Computed values

With GGA-PBEsol, we obtain for triclinic VZr3Si4C8 (P1, No. 1) an enthalpy of formation of -0.03 eV per atom.
Calculations on triclinic Cu3Na3P2Se2S6 (P1, No. 1) with GGA-PBEsol yield an enthalpy of formation of -0.54 eV per atom.
With r²SCAN, we obtain for tetragonal Au2LaSbAs (P4/nmm, No. 129) an average volume per atom of 23.6 Å³/atom.
Calculations on thiourea (CH4N2S) phase VI (Pnma, No. 62) (at 6 GPa) with rVV10 yield a directionally averaged hole effective mass (harmonic mean) of 1.498 m0.
Calculations on hexagonal Ni7Zr (P-6m2, No. 187) with r²SCAN yield a net magnetic moment μ of 0.27 Bohr magnetons per atom.
With PET-OMat-S (machine-learned potential), we obtain for omega-phase Ti a second-order elastic constant C44 of 49.07 GPa, a ν (Hill average) of 0.252, a longitudinal acoustic velocity (polycrystalline average) of 6.400 km s⁻¹, a polycrystalline shear wave velocity of 3.685 km s⁻¹ and a Debye temperature from elastic constants of 472.5 K. When it is measured, the C44 is 70.5 GPa (300 K, measured polycrystal stiffness). When Ti (P63/mmc) is measured, the Poisson's ratio is 0.34 (>99% pure), the longitudinal speed of sound is 6130 m/s (293 K) and the transverse speed of sound is 3182 m/s, or 3.182 km/s (293 K). When Ti (α, P63/mmc) is measured, the Debye temperature is 420 K (calorimetric).
Calculations on high quartz (SiO2) with MACE-MPA-0+D3(BJ) (machine-learned potential) yield an average volume per atom of 13.8 Å³/atom. As measured, it has a volume of 13.23 Å³/atom (diffraction).
With LDA, we obtain for Ti3Al7 (C2/m) a DOS within ~0.2 eV of E_F of 0.481 states/eV per atom.
Calculations on rhombohedral Cu4MgP2 (R-3m, No. 166) (+2% uniaxial strain along [11-20], other dimensions held) with r²SCAN yield an average nearest-neighbour interatomic distance of 2.393 angstrom, a shortest bond length from Mg to its first coordination sphere of 2.795 angstrom and a maximum first-shell Mg–neighbour separation r_max of 3.018 angstrom.
Calculations on C10H8N2 (P21/c) (at 4.5 GPa) with LDA yield a CBM effective mass of 3.76 m0.
Calculations on NpSe (Fm-3m) with LDA yield an average volume per atom of 22.3 Å³/atom.
With WC, we obtain for monoclinic GaCdCsP2 (C2/m, No. 12) (remark: doubtful) a directionally averaged hole effective mass (harmonic mean) of 0.836 m0.
Calculations on hexagonal PuNaCO5 (P6_3/mmc, No. 194) (+1.2% biaxial strain in the (11-20) plane) with GGA-PBEsol yield a cell parameter a of 5.055 angstrom, a lattice parameter c of 9.413 angstrom, a crystal density of 5.777 g cm⁻³, an average nearest-neighbour interatomic distance of 1.675 angstrom, a shortest bond length from Na to its first coordination sphere of 2.849 angstrom and a maximum first-shell Na–neighbour separation r_max of 2.999 angstrom.
With MS0, we obtain for Hf4CAs (I41md) a DOS within ~0.4 eV of E_F of 0.424 states/eV per atom.
Calculations on trigonal PtCs2C6N6 (P-31m, No. 162) with r²SCAN (remark: doubtful) yield a CBM effective mass of 5.49 m0.
With r²SCAN, we obtain for tetragonal Mn3Ta5 (P4/mmm, No. 123) (+2.25% uniaxial strain along [001], other dimensions held) a DOS within ~0.2 eV of E_F of 0.318 states/eV per atom and an applied uniaxial stress (σ > 0 for tension) of 8.415 GPa.
With GGA-PBEsol, we obtain for tetragonal Al5Ru (P4/mmm, No. 123) a K_0 of 101 GPa.
Calculations on hexagonal PtAlCu10 (P-62m, No. 189) with r²SCAN yield an enthalpy of formation of -0.11 eV per atom.
With r2SCAN+D3(BJ)-ATM, we obtain for monoclinic C4HN5 (P2_1/c, No. 14) (at 2 GPa) a theoretical direct band gap of 4.065 eV.
Calculations on B2 AlIr (+0.75% biaxial strain in the (111) plane) with PET-OMat-S (machine-learned potential) yield an average volume per atom of 13.8 Å³/atom.
With HSE06, we obtain for cubic PbCaK2I6 (Fm-3m, No. 225) a theoretical direct band gap of 3.889 eV and a median energy of optical transitions of 6.665 eV.
Calculations on triclinic C14H14N4O6 (P-1, No. 2) (at 0.5 GPa) with MS0 yield a theoretical direct band gap of 2.561 eV.
With HSE06, we obtain for monoclinic Pt2Ge2TeSe (P2_1, No. 4) (+2% uniaxial strain along [010]) a maximum first-shell Te–neighbour separation r_max of 2.655 angstrom and an average transverse strain of -0.383 %.
Calculations on monoclinic Mo3S4Se2 (Cm, No. 8) with rev-vdW-DF2 yield an average volume per atom of 18.6 Å³/atom.
Calculations on cubic CoZrLiSi (F-43m, No. 216) (on the lattice of LiZrIrSi) with r²SCAN (remark: doubtful) yield a CBM effective mass of 2.34 m0.
Calculations on cubic Co3CrS4 (P-43m, No. 215) (+2% biaxial strain in the (001) plane) with PET-OMat-S (machine-learned potential) yield a strain energy of 5.223 meV atom⁻¹ and an average of the two in-plane principal stresses (tension taken as positive) of 2.359 GPa.
With GGA-PBEsol, we obtain for In4Bi2SeS (I-4m2) an average volume per atom of 26.4 Å³/atom.
Calculations on In3Ga3Al4P6Sb4 (Cm) with GGA-PBEsol yield an enthalpy of formation of -0.20 eV per atom.
With r²SCAN, we obtain for tetragonal Cr2V5Hf (I4/mmm, No. 139) an average volume per atom of 13.7 Å³/atom.
With SevenNet-l3i5 (machine-learned potential), we obtain for orthorhombic IrFeSe3 (Cmc2_1, No. 36) a Voigt–Reuss–Hill shear modulus of 43.40 GPa, a Hill Young's modulus E_H of 116.9 GPa, a ν (Hill average) of 0.346, a longitudinal acoustic velocity (polycrystalline average) of 4.468 km s⁻¹, a polycrystalline shear wave velocity of 2.167 km s⁻¹ and a Debye temperature from elastic constants of 279.6 K.
Calculations on rhombohedral NiFe3Si4 (R3, No. 146) with rMS-RPBEl (remark: doubtful: it includes the strain energy of another functional's geometry) yield an enthalpy of formation of -0.49 eV per atom.
Calculations on cubic AgW2Ta (Fm-3m, No. 225) with EAM (force field) (remark: doubtful: the cell is unstable against strain in DFT) yield a K_0 of 253 GPa.